{"formula": "AgNbTe2", "sg": "Cm, No. 8", "xc": "r2SCAN+rVV10", "mean Bader effective charge QB of Ag [e]": 0.20, "mean Bader effective charge QB of Nb [e]": 1.02, "mean Bader effective charge QB of Te [e]": -0.61}
{"formula": "TlAg(SO4)2", "sg": "C2/m, No. 12", "xc": "r2SCAN meta-GGA", "enthalpy of formation [eV/atom]": -1.2}
{"formula": "ZrV2", "sg": "P63/mmc", "xc": "r2SCAN meta-GGA", "ε2 at 3 eV excluding the intraband (Drude) term": 18, "ε2 at 5 eV excluding the intraband (Drude) term": 9.6}
{"formula": "Y2IrSi3", "sg": "Fmmm, No. 69", "xc": "r2SCAN meta-GGA", "DOS at the Fermi level [per eV per atom]": 0.26}
{"formula": "CsCeSnSe4", "sg": "P21/m, No. 11", "xc": "r2SCAN+rVV10", "calculated minimum direct energy gap [eV]": 1.00, "calculated band gap including spin-orbit coupling [eV]": 0.96}
{"formula": "MgGa", "sg": "Cmcm, No. 63", "xc": "r2SCAN meta-GGA", "plasma energy [eV]": 6.66, "square root of the mean-square Fermi velocity [×10⁵ m/s]": 10.7, "ρ·λ [×10⁻¹⁶ Ω m²]": 12.6, "ħω_p,min [eV]": 4.86, "max. plasma freq. [eV]": 7.86, "resistivity × MFP along the best axis [×10⁻¹⁶ Ω m²]": 9.74}
{"formula": "Ba3Sn2VO9", "sg": "C2/m", "xc": "r2SCAN+U", "maximum spin moment within an atomic sphere [μ_B]": 0.81}
{"formula": "Fe2Pt9Au", "sg": "P4/mmm, No. 123", "xc": "r2SCAN meta-GGA", "log-log slope of magnetic moment versus volume": 0.48, "B [GPa]": 242}
{"formula": "BaAgGaSn2", "sg": "I-4m2", "xc": "r2SCAN meta-GGA", "mean Bader effective charge QB of Ba [e]": 1.29, "mean Bader effective charge QB of Ag [e]": -0.43, "mean Bader effective charge QB of Ga [e]": -0.13, "mean Bader effective charge QB of Sn [e]": -0.36}
{"formula": "WRu2", "sg": "C2/m, No. 12", "xc": "r2SCAN meta-GGA", "CIE L*": 85, "a* value": -1, "b*": 2, "CIELAB chroma C*": 3}
{"formula": "Ca6RhAu5", "sg": "Immm, No. 71", "xc": "r2SCAN meta-GGA", "small-sphere absorption in water over the 400–700 nm range [μm²/μm³]": 39, "small-sphere absorption in water over the 700–1350 nm range [μm²/μm³]": 6.0}
{"formula": "PdCuAu5", "sg": "Cmmm, No. 65", "xc": "r2SCAN meta-GGA", "main component Vzz of the EFG tensor at Pd [×10²¹ V/m²]": 1.98, "EFG asymmetry (Pd)": 0.42, "absolute value of the nuclear quadrupole coupling constant of palladium [MHz]": 31.6, "highest zero-field quadrupole resonance frequency of the Pd nuclei [MHz]": 9.17, "main component Vzz of the EFG tensor at Cu [×10²¹ V/m²]": 1.25, "EFG asymmetry (Cu)": 0.21}
{"formula": "Ba5Mn5O14", "sg": "Ama2, No. 40", "xc": "r2SCAN+U", "average volume per atom [Å³/atom]": 14}
{"formula": "SrGa2Sb2", "sg": "R-3m, No. 166", "xc": "r2SCAN+rVV10", "avg. Bader vol. (Sr) [Å^3]": 20.8, "avg. Bader vol. (Ga) [Å^3]": 21.3, "avg. Bader vol. (Sb) [Å^3]": 41.0}
{"formula": "Sr2YFe2AlO7", "sg": "Ima2", "xc": "r2SCAN+U", "main component Vzz of the EFG tensor at Fe [×10²¹ V/m²]": -9.35, "EFG asymmetry (Fe)": 0.36, "main component Vzz of the EFG tensor at Al [×10²¹ V/m²]": -2.68, "EFG asymmetry (Al)": 0.22, "absolute value of the nuclear quadrupole coupling constant of aluminum [MHz]": 9.50, "highest zero-field quadrupole resonance frequency of the Al nuclei [MHz]": 2.82}
{"formula": "C10H16I2N4S2Zn", "sg": "P-1, No. 2", "xc": "r2SCAN+rVV10", "shortest H–C distance [angstrom]": 1.08, "shortest N–C distance [angstrom]": 1.34, "shortest C–S distance [angstrom]": 1.73, "shortest N–Zn distance [angstrom]": 2.00, "shortest Zn–I distance [angstrom]": 2.58}
{"formula": "Ti2VPdN", "sg": "P4/mmm, No. 123", "xc": "r2SCAN meta-GGA", "ρλ figure of merit along the worst transport axis [×10⁻¹⁶ Ω m²]": 50.0}
{"formula": "Sr2GaSbO6", "sg": "P21/c, No. 14", "xc": "r2SCAN meta-GGA", "4s orbital population per Ga atom (occupied states)": 0.5, "centroid of the occupied Ga 4s PDOS (E_VBM = 0) [eV]": -6.48, "4p orbital population per Ga atom (occupied states)": 0.8, "centroid of the occupied Ga 4p PDOS (E_VBM = 0) [eV]": -4.02, "5s orbital population per Sb atom (occupied states)": 0.7, "centroid of the occupied Sb 5s PDOS (E_VBM = 0) [eV]": -8.06}
{"formula": "LaVSb3", "sg": "Pbcm, No. 57", "xc": "r2SCAN+rVV10", "magnitude of ms(V) with SOC [μ_B]": 2.05}
{"formula": "KLiCdO2", "sg": "C2/m, No. 12", "xc": "r2SCAN meta-GGA", "average volume per atom [Å³/atom]": 15}
{"formula": "Mn2Ni3Ge", "sg": "R-3m, No. 166", "xc": "r2SCAN meta-GGA", "shear modulus of elasticity [GPa]": 89.1, "E-modulus [GPa]": 224, "Poisson ratio (ν)": 0.26, "mass density [g/cm³]": 7.92, "B [GPa]": 153, "A^U": 0.14}
{"formula": "Pr2Co15Ga2", "sg": "R-3m", "xc": "r2SCAN meta-GGA", "main component Vzz of the EFG tensor at Ga [×10²¹ V/m²]": 1.63, "EFG asymmetry (Ga)": 0.00, "absolute value of the nuclear quadrupole coupling constant of gallium [MHz]": 6.75, "highest zero-field quadrupole resonance frequency of the Ga nuclei [MHz]": 3.37}
{"formula": "Rb3Ba2PaO6", "sg": "C2/m, No. 12", "xc": "r2SCAN meta-GGA", "4p orbital population per Rb atom (occupied states)": 6.0, "centroid of the occupied Rb 4p PDOS (E_VBM = 0) [eV]": -10.28, "5p orbital population per Ba atom (occupied states)": 5.9, "centroid of the occupied Ba 5p PDOS (E_VBM = 0) [eV]": -10.77, "6d orbital population per Pa atom (occupied states)": 1.8, "centroid of the occupied Pa 6d PDOS (E_VBM = 0) [eV]": -2.04}
{"formula": "VMoNi", "sg": "P4/nmm", "xc": "r2SCAN meta-GGA", "ε2 at 0.5 eV excluding the intraband (Drude) term": 48, "ε2 at 0.75 eV excluding the intraband (Drude) term": 39, "ε2 at 1 eV excluding the intraband (Drude) term": 49, "ε2 at 1.25 eV excluding the intraband (Drude) term": 50, "ε2 at 1.5 eV excluding the intraband (Drude) term": 54, "ε2 at 2 eV excluding the intraband (Drude) term": 41}
{"formula": "Y3Pt2Al9", "sg": "Immm, No. 71", "xc": "r2SCAN meta-GGA", "D(EF) with spin-orbit interaction [per eV per atom]": 0.34, "E_coh with spin-orbit coupling [eV/atom]": 4.68}
{"formula": "Sc2Ni4AlGe3", "sg": "P-4m2, No. 115", "xc": "r2SCAN meta-GGA", "4s orbital population per Ge atom (occupied states)": 1.4, "occupied Ge 4s band center relative to the Fermi level [eV]": -9.44, "4p orbital population per Ge atom (occupied states)": 3.2, "occupied Ge 4p band center relative to the Fermi level [eV]": -3.70}
{"formula": "defect stannite zinc selenogallate", "xc": "r2SCAN meta-GGA", "incompressibility [GPa]": 46, "expt.": "bulk modulus 47 GPa (defect stannite, powder, 300 K, high-pressure X-ray diffraction)"}
{"formula": "PbLaO2(NO3)", "sg": "Cm, No. 8", "xc": "HSE06 hybrid DFT", "calculated band gap [eV]": 3.4}
{"formula": "BiMg2MnO6", "sg": "R3, No. 146", "xc": "HSE06 hybrid DFT", "maximum magnitude of the atomic-sphere moment μ(Mn) [μ_B]": 2.63, "maximum magnitude of the atomic-sphere moment μ(O) [μ_B]": 0.18, "maximum magnitude of the atomic-sphere moment μ(Bi) [μ_B]": 0.10}
{"formula": "Pb4IF7", "sg": "Cmcm", "xc": "r2SCAN meta-GGA", "2p orbital population per F atom (occupied states)": 5.6, "centroid of the occupied F 2p PDOS (E_VBM = 0) [eV]": -3.59}
{"formula": "Sc2HfTe4", "sg": "C2/m, No. 12", "xc": "r2SCAN+rVV10", "mean imaginary dielectric constant ε₂ due to interband transitions at wavelengths of 800 to 2500 nm": 18}
{"formula": "Ba3Fe2InO8", "sg": "P-3m1, No. 164", "xc": "r2SCAN+U", "slope of Eg versus pressure [meV/GPa]": 1.0, "calculated derivative of the band gap with respect to ln V [eV]": -0.09, "calculated derivative of the smallest direct gap with respect to ln V [eV]": -0.54, "log-log slope of magnetic moment versus volume": 0.06, "B [GPa]": 92.6}